Simulation summary

At the MS2 level, a sheet of InGaSSe shows a calculated Eg (direct) of 2.104 eV.

According to HSE06@PBE, MgZnO2 in P3m1 (+1.2% uniaxial strain along [0001]) has a calculated Eg (direct) of 3.429 eV. Measurements on MgZnO2 (alloy, P63mc) find a band gap of 4.5 eV (film).

According to PBE+D3, Ga4AlAs5 in No. 44 (-2.25% strain along the [100] axis, no transverse cell relaxation) has a calculated Eg (direct) of 0.668 eV. Measurements on Al0.2Ga0.8As (alloy, F-43m) find a band gap of 1.76 eV (film, low temperature, -400 mV bias, photocurrent onset).

At the HSE06@PBE level, YTaO4 in No. 4 ((001)-plane biaxial strain: -1%) shows a calculated Eg (direct) of 5.306 eV. Experiment gives unstrained YTaO4 (C2/c) an optical gap of 5.0 eV (single crystal, absorption edge from Tauc plots of polarized transmittance).

According to HSE06@PBE, a 2D slab of Ba2SnGeSe4 (using the Ba2SnGeS4 cell parameters) has a calculated Eg (direct) of 0.311 eV.

According to HSE06@PBE, SnPbO2 in Cmc21 (+1.5% biaxial strain in the (001) plane) has a calculated Eg (direct) of 2.464 eV.

According to B3LYP, Ba2ZrTiO6 in No. 99 (+3% (001) biaxial strain, out-of-plane dimension fixed) has a calculated Eg (direct) of 4.187 eV.

At the r2SCANh level, CaTiO3 in No. 63 shows a calculated Eg (direct) of 3.384 eV. As measured, CaTiO3 (orthorhombic perovskite, Pnma) has a smallest direct gap of 3.5 eV (Gamma-Gamma, approximate).

According to PBEsol, Zn2SSe in Cm has a calculated Eg (direct) of 1.543 eV.

At the HSE06+D3(BJ) level, Na4LiBr5 in No. 139 shows a calculated Eg (direct) of 5.260 eV.

At the HSE06@PBE level, In3Ga2N5 in Cm shows a calculated Eg (direct) of 1.121 eV.

At the PBE0 level, zinc blende GaN in No. 216 shows a calculated Eg (direct) of 3.332 eV. Experiment gives it a band gap of 3.3 eV (zincblende, 0 K, direct).

According to GW (G₀W₀@PBE), InGaAl2N4 in No. 82 (at p = 10 GPa) has a calculated Eg (direct) of 3.653 eV.

At the HSE06@PBE level, rutile HfO2 in No. 136 shows a calculated Eg (direct) of 5.735 eV. In the lab, HfO2 (monoclinic, P21/c) shows a smallest direct gap of 5.61 eV (powder, 300 K, diffuse reflectance).

At the PBEsol level, TiNF in No. 216 (using the HfNF cell parameters) shows a calculated Eg (direct) of 2.023 eV.

According to LDA, In4GaAlN6 in No. 156 (+1% strain applied along the [11-20] axis) has a calculated Eg (direct) of 0.339 eV.

At the vdW-DF-cx level, Ge2SbGaSe5 in No. 156 (remark: doubtful: the gap is so narrow that the bands may be crossed or inverted) shows a calculated Eg (direct) of 0.392 eV.

At the HSE06 level, BaSc2HfO6 in P4/mmm shows a calculated Eg (direct) of 3.008 eV.

At the rSCAN level, AuInI4 in No. 12 (at p = 3 GPa) (remark: doubtful: the gap is so narrow that the bands may be crossed or inverted) shows a calculated Eg (direct) of 0.368 eV.

At the PBEsol level, LiReO4 in No. 227 shows a calculated Eg (direct) of 4.055 eV.

At the r²SCAN level, double perovskite Ca2TiSiO6 ((001)-plane biaxial strain: +3%) shows a calculated Eg (direct) of 2.639 eV.

At the GW (G₀W₀@PBE) level, alpha-CsCl in No. 221 ((111)-plane biaxial strain: +1.5%) shows a calculated Eg (direct) of 7.818 eV. Experiment gives unstrained CsCl (Pm-3m) a band gap of 8.3 eV.

According to HSEsol, SrSnO2 in No. 99 has a calculated Eg (direct) of 2.020 eV.

At the PBEsol level, Cs3BrI2 in No. 139 ((001)-plane biaxial strain: -1.5%) shows a calculated Eg (direct) of 3.880 eV.

According to rev-vdW-DF2, GeS in R3m (-2% biaxial strain in the (0001) plane) has a calculated Eg (direct) of 0.393 eV. In experiments on unstrained GeS (Pnma), the smallest direct gap is 1.6 eV (single crystal, room-temperature absorption).

According to PBE0@PBE, Cd2SSe in No. 156 (+0.5% strain applied along the [11-20] axis) has a calculated Eg (direct) of 2.321 eV.

At the PBE level, LuTaO4 in No. 115 (at p = 1.5 GPa) shows a calculated Eg (direct) of 2.735 eV.

According to PBE, NaScHf2O6 in No. 25 has a calculated Eg (direct) of 3.442 eV.

According to PBE0@PBE, Li2HfMoO6 in No. 5 (-2.4% (010) biaxial strain, out-of-plane dimension fixed) has a calculated Eg (direct) of 5.171 eV.

At the HSE06@PBE level, scheelite SrWO4 in I41/a (at 5 GPa) shows a calculated Eg (direct) of 6.340 eV.

According to PBEsol, BaLaGaO4 in No. 107 (-1.5% strain applied along the [001] axis) has a calculated Eg (direct) of 3.197 eV.

At the HSE06@PBE level, cubic CaF2 ((001)-plane biaxial strain: +2.4%) shows a calculated Eg (direct) of 9.411 eV. Measurements on unstrained CaF2 (fluorite, Fm-3m) find a smallest direct gap of 11.7 eV (single crystal, Γ15-Γ1 interband transition, above exciton peak, reflection spectra).